{"formula": "HP-bismuth sesquioxide", "case": "under biaxial strain of -0.8% in the (10-10) plane", "xc": "r²SCAN", "mean atomic volume [Å3/atom]": 15.8, "measured": "unstrained Bi2O3 (P-421c): volume = 16.88 Å³/atom (diffraction)"}
{"formula": "MgIn2SeS3", "sg": "P1", "xc": "r²SCAN", "mean atomic volume [Å3/atom]": 26.4}
{"formula": "Hf2GaN", "sg": "P63/mmc", "case": "uniaxial strain ε = +1.5% along [1-100]", "xc": "GGA-PBEsol", "mean atomic volume [Å3/atom]": 15.2}
{"formula": "TiV2CN2", "sg": "Cm", "xc": "HSE", "mean atomic volume [Å3/atom]": 9.0}
{"formula": "SrRu2SiAs", "sg": "I4mm", "xc": "r²SCAN", "mean atomic volume [Å3/atom]": 18.7}
{"formula": "LiSb3O4Cl2", "sg": "Amm2", "xc": "MACE-MPA-0 (machine-learned potential)", "mean atomic volume [Å3/atom]": 17.2}
{"formula": "AgGaC4P2N2", "sg": "Cmm2", "xc": "PET-OMAD-S (machine-learned potential)", "mean atomic volume [Å3/atom]": 27.2}
{"formula": "ScMnPb", "sg": "P63/mmc", "xc": "r2SCAN+rVV10", "mean atomic volume [Å3/atom]": 20.4}
{"formula": "Ru2IrSi3", "sg": "P4/mmm", "xc": "TM", "mean atomic volume [Å3/atom]": 12.6}
{"formula": "PdNiF6", "sg": "R-3", "xc": "WC", "mean atomic volume [Å3/atom]": 11.5}
{"formula": "fcc iridium", "case": "under biaxial strain of +1.6% in the (111) plane", "xc": "vdW-DF2", "mean atomic volume [Å3/atom]": 16.2, "measured": "unstrained Ir (Fm-3m): volume = 14.15 Å³/atom (diffraction)"}
{"formula": "omega-columbium", "case": "uniaxial strain ε = +1.5% along [1-100]", "xc": "rMS-RPBEl", "mean atomic volume [Å3/atom]": 18.3, "measured": "unstrained Nb (Im-3m): volume = 17.98 Å³/atom (diffraction)"}
{"formula": "Co4NiPtGa6", "sg": "I4/mmm", "xc": "r2SCAN+rVV10", "mean atomic volume [Å3/atom]": 12.1}
{"formula": "Hf3VC4", "sg": "Pmmm", "xc": "GGA-PBEsol", "mean atomic volume [Å3/atom]": 11.4}
{"formula": "ZrAgZn2", "sg": "Fm-3m", "xc": "DFT-LDA", "mean atomic volume [Å3/atom]": 15.5}
{"formula": "Pb2Sn2SSe3", "sg": "Pmm2", "case": "uniaxial strain ε = +1.5% along [010]", "xc": "BEEF-vdW", "mean atomic volume [Å3/atom]": 29.9}
{"formula": "trilithium niobate (Li3NbO4)", "sg": "I4/mmm", "case": "at a pressure of 6 GPa", "xc": "r2SCAN+SOC", "mean atomic volume [Å3/atom]": 8.5, "measured": "Li3NbO4 (C2/m) at ambient pressure: volume = 9.48 Å³/atom (300 K, diffraction)"}
{"formula": "Sc2Ni2Te", "sg": "P-6m2", "xc": "r²SCAN", "mean atomic volume [Å3/atom]": 19.3}
{"formula": "Al3P2As", "sg": "I-4m2", "xc": "PET-OMat-S (machine-learned potential)", "mean atomic volume [Å3/atom]": 21.7}
{"formula": "4Hb-TaS2", "sg": "P63/mmc", "case": "-0.5% biaxial strain in the (0001) plane", "xc": "r2SCAN+D3(BJ)", "mean atomic volume [Å3/atom]": 19.0, "measured": "unstrained TaS2 (Fmm2): volume = 35.06 Å³/atom (diffraction)"}
{"formula": "Cs2Cd2SnTe4", "sg": "C2/m", "xc": "DFT-LDA", "mean atomic volume [Å3/atom]": 35.8}
{"formula": "BaOsO3", "sg": "Pm-3m", "case": "at a pressure of 16 GPa", "xc": "r2SCAN+SOC", "mean atomic volume [Å3/atom]": 12.1}
{"formula": "WOBr3", "sg": "C2/m", "case": "-2% uniaxial strain along [100]", "xc": "rVV10", "mean atomic volume [Å3/atom]": 24.8}
{"formula": "GeSiC", "sg": "Cm", "xc": "GGA-PBEsol", "mean atomic volume [Å3/atom]": 14.1}
{"formula": "BaAg2Te2", "sg": "I4/mmm", "xc": "GGA-PBEsol", "mean atomic volume [Å3/atom]": 27.8}
{"formula": "CaRh2GaSi", "sg": "I4mm", "case": "at 5 GPa", "xc": "r²SCAN", "mean atomic volume [Å3/atom]": 16.7}
{"formula": "Sr2Cd3O5", "sg": "Cmmm", "xc": "HSE", "mean atomic volume [Å3/atom]": 16.0}
{"formula": "antifluorite dimagnesium silicide", "xc": "DFT-LDA", "mean atomic volume [Å3/atom]": 20.8, "measured": "volume = 21.34 Å³/atom (diffraction)"}
{"formula": "GdFe2", "sg": "Fd-3m", "xc": "r²SCAN", "remark": "not the ground state", "mean atomic volume [Å3/atom]": 16.5}
{"formula": "CaSiP2O8", "sg": "C2/m", "xc": "r2SCAN+D3(BJ)-ATM", "mean atomic volume [Å3/atom]": 10.9}
{"formula": "SrLaAuGa", "sg": "F-43m", "xc": "GGA-PBEsol", "mean atomic volume [Å3/atom]": 26.3}
{"formula": "Cu2CdPbS4", "sg": "I-42m", "xc": "DFT-LDA", "mean atomic volume [Å3/atom]": 20.9}